Computed values

compound & symmetry & system & theory & theoretical band gap [eV] & experiment \\
\hline
Rb4H2O2BrCl & Pm & - & PBEsol+D3(BJ) & 3.60 & - \\
hexagonal CuAu & P6/mmm & - & r2SCAN+D3(BJ)-ATM & 0.00 & - \\
triclinic Pt$_{2}$Se$_{2}$ClF$_{3}$ & P1 & on the lattice of Pt2Te2ClF3 & DD-r2SCANH & 2.95 & - \\
BaCu2O2 & I41/amd & at 3 GPa & B3LYP & 3.21 & - \\
trigonal GaAlBAs$_{3}$ & P3m1 & at 5 GPa & r2SCAN+D3(BJ) & 0.72 & - \\
defect chalcopyrite MnGa$_{2}$S$_{4}$ & - & -3% biaxial strain in the (001) plane & DD-r2SCANH & 3.52 & unstrained MnGa2S4 (I-4): band gap = 3.47 eV (single crystal, in the basal plane, spectroscopic ellipsometry) \\
CaO & - & -3% biaxial strain in the (111) plane & AM05 & 3.49 & unstrained CaO (rock-salt, Fm-3m): band gap = 7.09 eV \\
orthorhombic InGa$_{2}$As$_{3}$ & C222 & on the lattice of InGa2P3 & DFT-HSE06 & 1.59 & - \\